Calculated properties

At the PET-MAD-S 1.6+D3(BJ) (machine-learned potential) level, TiNa3F7 (space group R3m) shows a ΔHf of -3.35 eV atom⁻¹.
According to DFT (LDA), Bi2RuLiO6 (space group R3) (remark: not the ground state; doubtful) has a ΔHf of -1.59 eV atom⁻¹.
According to r2SCAN+SOC, Cu2Rh4Zr5Hf (space group I4mm) ((110) in-plane biaxial strain of +4.5%) has a DOS near EF (about ±0.4 eV) of 0.836 states/eV per atom, a strain energy Es of 23.13 meV atom⁻¹ and a ⟨σ∥⟩ (tension positive) of 4.947 GPa.
At the DFT-r2SCAN level, CaLiCl3 (space group R3c) shows a ΔHf of -2.46 eV atom⁻¹.
At the r2SCAN+D4+SOC level, In2Ga5P3Bi4 (space group R3m) shows a DOS near EF (about ±0.4 eV) of 0.076 states/eV per atom.
At the vdW-DF3-opt1 level, KHI2 (space group I4/mcm) ((001) in-plane biaxial strain of -1.5%) shows a lowest ω_opt(Γ) (< 0 if imaginary) of 27.76 cm⁻¹.
At the DFT-HSE06 level, In2Zr3Si (space group P4/mmm) (constrained to the Zr3In2Al lattice) shows a calculated electronic band gap of 0.00 eV.
At the MACE-MPA-0 (machine-learned potential) level, NaBiZr2O6 (space group Imm2) (remark: without LO-TO splitting) shows a highest Γ-point phonon frequency of 737 cm⁻¹.
According to DFT-r2SCAN, ordered BaGa0.5Al0.5 (space group R3m) ((0001) in-plane biaxial strain of +1.5%) (remark: doubtful) has a ⟨vF⟩ of 2.541 10⁵ m/s.
At the PBEsol on HSE06 bands + spin-orbit coupling level, AlB2N3 (space group I-4m2) shows a μn (directional avg., T = 300 K) of 584.3 cm²/(V s), a basal-plane component of the electron mobility tensor at 300 K of 539.4 cm²/(V s), a μe along c at 300 K of 674.1 cm²/(V s), a directionally averaged electron mobility in the plane of the applied strain at T = 300 K of 606.8 cm²/(V s), an electron mobility μe normal to the strain plane at 300 K of 539.4 cm²/(V s) and a p-type carrier mobility at 300 K (orientational average) of 87.02 cm²/(V s).
According to optPBE-vdW, body-centered cubic K (ε_biax = +2% in the (001) plane, all other strains zero) has a basal-plane ρλ of 22.38 10⁻¹⁶ Ω m², a (ρλ)_c of 22.48 10⁻¹⁶ Ω m², a strain energy Es of 1.326 meV atom⁻¹ and a ⟨σ∥⟩ (tension positive) of 0.150 GPa.
According to DFT-PBEsol, OsThH6 (space group R-3m) ((10-10) in-plane biaxial strain of +2%) has a static relative permittivity of 48.7.
At the PBEsol+SOC level, SbRh3 (space group Pm-3m) ((001) in-plane biaxial strain of +2.4%) shows a calculated electronic band gap of 0.00 eV.
According to DFT-PBEsol, Fr6H2BrCl3 (space group Cm) (-3% biaxial strain in the (100) plane) has a calculated electronic band gap of 2.52 eV.
At the r2SCAN+D3(BJ) level, VTiS4 (space group P2/m) shows a volume of 18.1 Å³/atom.
At the MACE-MPA-0 (machine-learned potential) level, TlY2CsSe4 (space group P-6m2) (remark: without LO-TO splitting) shows a highest Γ-point phonon frequency of 229 cm⁻¹.
At the DFT-HSE06 level, ZnNiGe (space group Imma) shows a volume of 14.9 Å³/atom.
Experimentally, Al0.75Ga0.25N (alloy, wurtzite, P63mc) has a band gap of 5.25 eV (film, 300 K, deep-UV photoluminescence). At the evGW0@PBEsol level, GaAl3N4 (space group P-43m) shows a calculated Eg^dir of 4.979 eV.
At the PET-MAD-S 1.6 (machine-learned potential) level, TlHCl (space group I4/mmm) shows a volume of 27.6 Å³/atom.
At the HISS level, HgCdSeS (space group Cc) shows a conduction-band effective mass of 0.11 mₑ.
According to SCAN+rVV10, RuTaAs (space group F-43m) has a ΔHf of -0.57 eV atom⁻¹.
According to DFT-PBEsol, ordered Al0.5In1.5O3 (space group R3) has a Hill shear modulus of 76.80 GPa, an E_Hill of 201.4 GPa, an elastic stiffness constant C11 of 319.2 GPa, an elastic stiffness constant C12 of 155.5 GPa and an elastic stiffness constant C13 of 110.6 GPa.
At the PET-OMat-S (machine-learned potential) level, W3Ta2TiN6 (space group P3m1) shows a bulk modulus of 325 GPa.
At the DFT-PBEsol level, L12 InAg3 (applied [110]–[001] shear of +3.6%) shows a lowest ω_opt(Γ) (< 0 if imaginary) of 95.14 cm⁻¹.